Calculated properties

When hexagonal Ba2AuCuAs2 (P-6m2, #187) (at 8 GPa) is calculated with r2SCAN, the density of states within about 0.2 eV of the Fermi energy is 0.068 states/eV per atom. As measured, FeGe2 (I4/mcm) has an ordered moment of 1.2 μB (for Fe). We ran BEEF-vdW on FeGe2 (I4/mcm) and found that its density of states within about 0.2 eV of the Fermi energy is 0.462 states/eV per atom, its DOS spin polarization near EF is -16.71 % and its maximum atom-resolved spin moment is 1.283 Bohr magnetons. When trigonal Hf2Zr3N4 (P-3m1, #164) (+1.5% biaxial strain in the (0001) plane) is calculated with LDA (remark: doubtful: the average over energy may be far from the value at the Fermi level itself, and can even change the other way), the density of states within about 0.2 eV of the Fermi energy is 0.498 states/eV per atom. When tetragonal Sc5Pt4Li (P4/mmm, #123) (-2.4% biaxial strain in the (001) plane) is calculated with PBEsol, the density of states within about 0.2 eV of the Fermi energy is 0.836 states/eV per atom and the average in-plane normal stress (+ tensile, − compressive) is -2.606 GPa. We ran r2SCAN+D3(BJ) on monoclinic ZrSnS2Se2 (Cm, #8) and found that its density of states within about 0.2 eV of the Fermi energy is 0.081 states/eV per atom. When Cr3Ir (Pm-3m) is calculated with rSCAN, the density of states within about 0.2 eV of the Fermi energy is 1.167 states/eV per atom and the average vF is 4.159 10⁵ m/s. We ran SG4 on rhombohedral WTi2Si2C5 (R3m, #160) and found that its density of states within about 0.2 eV of the Fermi energy is 0.335 states/eV per atom. We ran HSE06 on WC-type molybdenum monocarbide (+1% uniaxial strain along [1-100]) and found that its density of states within about 0.2 eV of the Fermi energy is 0.158 states/eV per atom and its average vF is 6.252 10⁵ m/s. We ran PBEsol on tetragonal Pd8Al (I4/mmm, #139) (at 1.5 GPa) and found that its density of states within about 0.2 eV of the Fermi energy is 1.062 states/eV per atom. We ran LDA+SOC on Hf3RhMn2Al3 (P-62m) and found that its density of states within about 0.2 eV of the Fermi energy is 0.889 states/eV per atom, its maximum atom-resolved spin moment is 1.332 Bohr magnetons and its max. abs. orbital moment on a single atom is 0.011 Bohr magnetons. When monoclinic Cu2In3Sb2 (C2/m, #12) is calculated with r2SCAN, the density of states within about 0.2 eV of the Fermi energy is 0.356 states/eV per atom. When Ni5TiS2 (I4/mmm) is calculated with rev-vdW-DF2, the density of states within about 0.2 eV of the Fermi energy is 0.624 states/eV per atom. When tetragonal CrTeO6 (P4/mmm, #123) is calculated with r2SCAN, the density of states within about 0.2 eV of the Fermi energy is 0.234 states/eV per atom. We ran r2SCAN-L on MoPd8 (I4/mmm) (-0.75% biaxial strain in the (001) plane) (remark: doubtful: the average over energy may be far from the value at the Fermi level itself, and can even change the other way) and found that its density of states within about 0.2 eV of the Fermi energy is 0.855 states/eV per atom. When monoclinic indium(I) selenide (C2/m, #12) is calculated with BEEF-vdW, the density of states within about 0.2 eV of the Fermi energy is 0.154 states/eV per atom. We ran PBEsol on trigonal Y2Pt4In3 (P-3m1, #164) (on the lattice of Y2Co4In3) and found that its density of states within about 0.2 eV of the Fermi energy is 0.387 states/eV per atom.